HSE06 gives Ba2ZrFeO6 (Fm-3m) a computed band gap of 0.0 eV.

SCAN0 predicts that Mg3 O4 Zn1 (C2/m) (-0.8% biaxial strain in the (010) plane) has a computed band gap of 6.4 eV.

PBE0@PBE gives phase III nitrate of potash a computed band gap of 6.0 eV.

M06-2X predicts that F6 Hg1 Li2 Mg1 (R3) (+3% uniaxial strain along [0001]) has a computed band gap of 8.6 eV.

HSE06 predicts that C1 Sn1 V2 (R$\bar{3}$m) has a computed band gap of 0.0 eV.

r2SCAN+rVV10 predicts that La1 Na2 S3 Sc1 Se1 (Pm) (+1% biaxial strain in the (010) plane) has a computed band gap of 2.2 eV.

DD-r2SCANH gives SrSnO$_3$ (strontium tin oxide) (Cmcm) a computed band gap of 5.3 eV. In the lab, SrSnO3 (Pnma) shows a band gap of 3.88 eV (powder, optical absorption edge).

PBEsol+D3(BJ) predicts that ZnGa$_2$O$_4$ (zinc gallium oxide) (Imma) has a computed band gap of 1.5 eV.

r2SCAN+D3(BJ) gives Sn2TeS6 (P-31m) a computed band gap of 1.0 eV.

LAK gives ScAlN2 (R-3m) a computed band gap of 1.4 eV.

r2SCAN gives RbICl$_2$ (rubidium dichloroiodate) (P6$_3$/mmc) (on the lattice of KICl2) a computed band gap of 2.4 eV.

HSE06 predicts that Ba1 Mg5 P4 (P$\bar{3}$m1) (+0.75% uniaxial strain along [1-100]) has a computed band gap of 1.5 eV.

DD-r2SCANH+SOC gives Cd2Zn2S3Se (Cmm2) a computed band gap of 2.7 eV.

r2SCAN gives F6 In1 Na1 Rb2 (I4/m) (+2.4% biaxial strain in the (110) plane) (remark: doubtful) a computed band gap of 6.3 eV.

LDA gives SnPbO3 (R3) a computed band gap of 1.9 eV. Experimentally, SnPbO3 (Fd-3m) has a band gap of 2.8 eV (powder, UV-vis diffuse reflectance).

PBEsol gives calcium ferrite-type strontium indium oxide (-3% biaxial strain in the (010) plane) a computed band gap of 2.0 eV. Measurements on unstrained SrIn2O4 (tunnel structure, Pnma) find a band gap of 3.6 eV.